First-principles data

compound & space group & case & method & remark & atomic volume [Å³ per atom] & observed \\
\hline
UGa3 & Pm-3m & - & MACE-MPA-0 (machine-learned potential) & - & 19.7 & volume 19.16 Å³/atom (diffraction) \\
bismuth phosphide & R3m, #160 & 0.5 GPa & MACE-MPA-0 (machine-learned potential) & - & 26.0 & - \\
Nb4Ga3 & P6/mmm & +0.5% uniaxial strain along [1-100] & PET-OMAD-S (machine-learned potential) & - & 16.2 & - \\
Ta2Ge3 & C2/m, #12 & - & DFT (PBEsol) & - & 16.3 & - \\
TiAl3Cu12 & Fmm2 & - & EAM (force field) & doubtful: it relaxed to a cell whose proportions differ from the given one's by over 8% & 13.3 & - \\
HfBaSb2O8 & P-3m1, #164 & - & DFT (PBEsol) & - & 17.7 & - \\
TiW2S5Te & Cm, #8 & - & r²SCAN+D3(BJ) & - & 19.8 & - \\
ZrAgNO & P4/mmm, #123 & 10 GPa & PET-OMAD-S (machine-learned potential) & - & 11.4 & - \\
FePtCo4 & Pmm2, #25 & - & MACE-MPA-0 (machine-learned potential) & - & 12.1 & - \\
Cr2TiW2N5 & P3m1 & +1% biaxial strain in the (0001) plane & PET-OMat-S (machine-learned potential) & - & 9.7 & - \\
Ti6C3S2 & C2/m & - & HSEsol & - & 12.7 & - \\
RhTi2 & I4/mmm, #139 & +3% strain applied along the [001] axis & SevenNet-l3i5 (machine-learned potential) & - & 15.6 & - \\